Calculated properties

As measured, NaCl (Fm-3m) has a volume of 22.19 Å³/atom (diffraction). PET-OMAD-S (machine-learned potential) predicts that NaCl (common salt) has an average volume per atom of 22.1 A^3/atom.
DFT-PBE predicts that Sr$_2$Mn$_6$Si$_5$ (I4/mmm) has a formation energy of -0.25 eV per atom.
DFT-PBEsol predicts that ω-titanium has a DOS within ~0.2 eV of E$_F$ of 0.975 states/eV per atom.
DFT-r2SCAN predicts that hexagonal-diamond Ge (P63/mmc) has a lowest optical-branch frequency at the BZ center (negative for an imaginary mode) of 54.15 cm^-1.
PET-OMat-S (machine-learned potential) predicts that 27R-carborundum (-1.6% uniaxial strain along [1-100]) has an energy relative to the unstrained structure of 3.842 meV atom⁻¹ and a σ (uniaxial, tension positive) of -7.405 GPa.
DFT (LDA) predicts that rutile GeO2 (P42/mnm) (started as Pnnm) has a relative energy (rutile phase = 0) of 0.000 meV atom⁻¹.
HSE06@PBE gives a freestanding sheet of PbS (lead monosulfide) (on the lattice of PbSe) an ionization potential of 5.15 eV.
DFT-PBE predicts that Ta$_2$O$_5$ (ditantalum pentoxide) (Cmmm) (-1% uniaxial strain along [010]) (remark: without LO-TO splitting) has an ω$_{max}$(Γ) of 851 cm^-1.
PBE+D3(BJ) gives In$_3$GaTe$_2$Se$_2$ (P3m1) a G$_H$ of 14.20 GPa, an isotropic Young's modulus in the Voigt–Reuss–Hill (VRH) scheme of 36.01 GPa, an elastic stiffness c11 of 57.78 GPa, an elastic stiffness c12 of 18.15 GPa, an elastic stiffness c13 of 12.63 GPa and an elastic stiffness c33 of 36.98 GPa.
In the lab, unstrained BN (hexagonal, AA' stacking, P63/mmc) shows a highest zone-centre phonon of 1366 cm⁻¹ (Raman spectroscopy). DFT (LDA) gives w-BN (P63mc) (+3% biaxial strain in the (0001) plane) (remark: without LO-TO splitting) an ω$_{max}$(Γ) of 1099 cm^-1.
DFT-PBE gives TaNbS$_5$ (I4mm) an average volume per atom of 34.4 A^3/atom.
GFN1-xTB (tight binding) gives a freestanding sheet of MoSSe (+2% biaxial strain in its plane) a lowest optical-branch frequency at the BZ center (negative for an imaginary mode) of 98.02 cm^-1.
DFT-PBE gives WMo$_2$Si$_6$ (C222) (-1.5% biaxial strain in the (010) plane) a calculated energy band gap of 0.00 eV.
DFT-PBE predicts that MgNb$_2$O$_6$ (magnesium metaniobate) (P$\bar{4}$2$_1$m) (+2.25% uniaxial strain along [110], other dimensions held) has a mean nearest-neighbor separation of 1.944 Å, a minimum first-shell coordination distance d$_{min}$ of O of 1.837 Å and a d$_{max}$ from O to its first coordination shell of 2.260 Å.
When LaAlO3 (R-3c) is measured, the band gap is 5.6 eV (single crystal, optical measurement). DFT-PBE gives rhombohedral perovskite lanthanum aluminium oxide a calculated lowest direct bandgap of 4.091 eV.
DFT (LDA) gives TiSO5 (Pnma) (+4.5% shear strain between [100] and [001]) (remark: doubtful) a m$_e$* of 1.04 m_e.
PET-OMat-S (machine-learned potential) predicts that In2AsAlN4 (Pm) has a bulk modulus B of 109 GPa.
DFT-r2SCAN gives TiSiN$_2$O (P2$_1$) a lattice constant a of 5.586 Å, a length of lattice vector b of 5.020 Å, a cell length c of 5.657 Å, a calculated density of 2.833 g/cc, a mean nearest-neighbor separation of 1.710 Å and a cell angle beta (conventional cell) of 117.6 degrees.
PET-OMat-S (machine-learned potential) predicts that Ni$_2$FeMo (P4/mmm) (remark: without LO-TO splitting) has an ω$_{max}$(Γ) of 264 cm^-1.
DFT-r2SCAN predicts that WMo2N3 (P63/mmc) has a DOS within ~0.4 eV of E$_F$ of 0.433 states/eV per atom.
DFT-PBE predicts that DyMn$_6$Ge$_4$Si$_2$ (P6/mmm) has an average volume per atom of 14.1 A^3/atom.
WC gives Pb$_2$ZrSnO$_6$ (Fm$\bar{3}$m) (remark: doubtful) a hole effective mass (harmonic mean over directions) of 1.545 m_e.
HSEsol gives OsPAs (Pmn21) (at 8 GPa) a calculated lowest direct bandgap of 1.754 eV.
DFT-PBE predicts that L10 MnPd (P4/mmm) (+5.4% shear strain between [100] and [001]) has a mean nearest-neighbor separation of 2.665 Å, a minimum first-shell coordination distance d$_{min}$ of Mn of 2.665 Å and a d$_{max}$ from Mn to its first coordination shell of 2.843 Å.